Simulation summary

formula & symmetry & system & theory & remark & result & lab value \\
\hline
NbWSi & #189 & - & DFT-PBEsol & - & lowest optical phonon at the zone centre (negative if imaginary) 119.0 cm⁻¹ & - \\
InGa$_3$Al$_2$N$_6$ & #8 & - & PET-MAD-S 1.6 (machine-learned potential) & - & shear modulus (Hill average) 103.3 GPa; Young's modulus (Hill average) 261.7 GPa; Poisson's ratio (Hill average) 0.267; Vickers hardness (empirical estimate) 15.60 GPa; longitudinal speed of sound in a polycrystal 7.709 km/s; transverse speed of sound in a polycrystal 4.347 km/s & - \\
SnSeTe & - & sheet & PBEsol+SOC & - & density of states within about 0.2 eV of the Fermi level 0.358 states/eV per atom & - \\
HfSnSSe$_3$ & - & 2D sheet & HSEsol & doubtful: the step to a band edge, which was taken from another method's bands, may not hold here & electron affinity 6.2 eV & - \\
NbTi$_3$Si$_8$ & #25 & - & DFT-PBE & doubtful: it includes the strain energy of another functional's geometry & formation energy -0.5 eV/atom & - \\
CSiO4 & F222 & - & WC & - & calculated band gap 6.2 eV & - \\
SiBr4 & P21/c & +1.5% uniaxial strain along [001] & PET-MAD-S 1.6+D3(BJ) (machine-learned potential) & - & energy relative to the unstrained cell 0.226 meV/atom; uniaxial stress, positive in tension 0.135 GPa & - \\
La2Ag3Pd3Al4 & Amm2 & - & DFT-PBE & - & density 7.260 g/cm³; mean distance to the nearest neighbour 2.738 Å; lattice constant a 8.918 Å; lattice constant b 5.424 Å; lattice constant c 9.727 Å; mean distance from the Pd site to its first shell of neighbours 2.769 Å & - \\
Ga$_5$InP$_6$ & #156 & at the lattice parameters of Ga$_5$InAs$_6$ & DFT (LDA) & - & hole mass (harmonic mean over directions) 0.122 m_e & - \\
In$_4$GaSb$_5$ & #160 & +1% strain applied along the [11-20] axis & PET-OMAD-S (machine-learned potential) & - & energy relative to the unstrained cell 0.557 meV/atom; uniaxial stress, positive in tension 0.535 GPa & - \\
In3AlO6 & R3 & -2% biaxial strain in the (10-10) plane & SevenNet-0 (machine-learned potential) & - & energy relative to the unstrained cell 7.299 meV/atom; mean in-plane stress, positive in tension -4.919 GPa & - \\
FeMn2CSn & P4/mmm & +1.5% uniaxial strain along [100] & CHGNet 0.3.0 (machine-learned potential) & - & energy relative to the unstrained cell 1.041 meV/atom; uniaxial stress, positive in tension 1.672 GPa & - \\
Pb$_2$SSe & #31 & - & rev-vdW-DF2 & - & formation energy -0.6 eV/atom & - \\
RhAl$_3$ & #221 & +1% strain applied along the [111] axis & DFT-PBE & - & volume 15 Å³/atom & - \\
SbB$_5$N$_6$ & #38 & - & GFN1-xTB (tight binding) & - & volume 11 Å³/atom & - \\
Fe$_2$Ni & #164 & (0001) biaxial strain, ε = +1% & EAM (force field) & - & energy relative to the unstrained cell 2.101 meV/atom; mean in-plane stress, positive in tension 2.854 GPa & - \\
Y$_4$MnO$_7$ & #12 & - & PBE+U & - & formation energy -3.5 eV/atom & - \\
Cu$_2$ZnSnS$_4$ (copper zinc tin sulfide) & #82 & - & RPBE & - & volume 22 Å³/atom & volume = 20.02 Å³/atom (293 K, diffraction) \\
AlB5N6 & Pm & - & HSEsol & - & calculated smallest direct gap 3.860 eV & - \\
TlSe-type InGaSe$_2$ & - & (110) biaxial strain, ε = -0.75% & DFT-PBEsol & - & volume 24 Å³/atom & - \\
PtNi$_3$Si$_4$ & #6 & - & DFT-PBEsol & - & density of states within about 0.2 eV of the Fermi level 0.277 states/eV per atom & - \\
MnVAs2 & P-3m1 & - & AM05 & - & magnetic moment 0.7 μB/atom & - \\
CuGaBr4 & - & sheet, +1% biaxial strain in its plane & DFT-HSE06 & - & calculated smallest direct gap 1.918 eV & - \\
Sb$_2$S$_3$ (antimony sulfide) & - & 2D sheet, in-plane ε$_{xx}$ = ε$_{yy}$ = +1% & BLYP+D3 & - & calculated band gap 1.1 eV & - \\
CuAu-ordered Ga$_2$AsP & #115 & (001) biaxial strain, ε = -4.5% & GFN1-xTB (tight binding) & - & energy relative to the unstrained cell 32.22 meV/atom; mean in-plane stress, positive in tension -5.250 GPa & - \\
BaGe (barium monogermanide) & #63 & - & revPBE & - & density of states within about 0.2 eV of the Fermi level 0.301 states/eV per atom; mean Fermi velocity 4.337 10⁵ m/s & - \\
β-cesium chloride & - & under 3 GPa pressure & GW (G₀W₀@LDA) & - & calculated band gap 7.7 eV & CsCl (CsCl type, Pm-3m) at ambient pressure: band gap = 8.3 eV (mostly low-temperature values) \\
ZnCl$_2$ (zinc dichloride) & - & 2D sheet, in-plane ε$_{xx}$ = ε$_{yy}$ = -1% & HSE06@PBE & - & calculated smallest direct gap 6.014 eV & - \\
Te (tellurium) & #221 & - & DFT-PBEsol & - & volume 31 Å³/atom & Te (P3121): volume = 33.99 Å³/atom (diffraction) \\
VAsI & - & 2D sheet & DFT (LDA) & - & density of states within about 0.2 eV of the Fermi level 1.348 states/eV per atom; spin polarisation near the Fermi level 99.89 %; largest spin moment on one atom 1.022 μB & - \\
La$_3$Mn$_2$O$_7$ & #63 & - & PBE+U & - & lattice constant a 20.91 Å; lattice constant b 5.731 Å; lattice constant c 5.590 Å & - \\
NbTi3C4 & Pmmm & -1.2% biaxial strain in the (001) plane & DFT-PBEsol & - & energy relative to the unstrained cell 6.416 meV/atom; mean in-plane stress, positive in tension -7.679 GPa & - \\